Calculations on HfS2 (Pa-3) with SevenNet-l3i5+D3(BJ) (machine-learned potential) yield an atomic volume of 20.0 A^3/atom. Calculations on FeMnNiPt (Pmmm) with LDA yield an atomic volume of 11.8 A^3/atom. With PET-MAD-S 1.6 (machine-learned potential), we obtain for ordered PbSe0.75Te0.25 (C2/m) ((100) plane strained biaxially by +0.75%) an atomic volume of 31.2 A^3/atom. Experiment gives IRb (Fm-3m) a volume of 49.47 Å³/atom (diffraction). Calculations on CsCl-type IRb with PET-OMat-S (machine-learned potential) yield an atomic volume of 45.4 A^3/atom. As measured, GeNa2O4Zn (Pc) has a volume of 13.26 Å³/atom (diffraction). With MACE-MPA-0 (machine-learned potential), we obtain for GeNa2O4Zn (Pmm2) an atomic volume of 11.0 A^3/atom. With PBEsol, we obtain for Mn3Pd (P-6m2) (remark: doubtful) an atomic volume of 11.6 A^3/atom. With revPBE, we obtain for Ge6Pb5Sn (P-4m2) an atomic volume of 33.5 A^3/atom. In the lab, ErSb (Fm-3m) shows a volume of 28.46 Å³/atom (diffraction). With PBE, we obtain for rock-salt ErSb an atomic volume of 30.4 A^3/atom. Calculations on GaIn2Sb3 (I-4m2) ((001) plane strained biaxially by +1%) with PET-OMat-S (machine-learned potential) yield an atomic volume of 34.6 A^3/atom. Experiment gives unstrained FeP (Pnma) a volume of 11.80 Å³/atom (diffraction). Calculations on MnP-type FeP (Pnma) ((001) plane strained biaxially by +1.5%) with PBEsol yield an atomic volume of 11.2 A^3/atom. Calculations on Ag2Al3 (P-3m1) (uniaxially strained by -4.5% along [0001]) with PBE yield an atomic volume of 17.8 A^3/atom. With PBE, we obtain for Ca2FeH6 (Fm-3m) an atomic volume of 9.6 A^3/atom.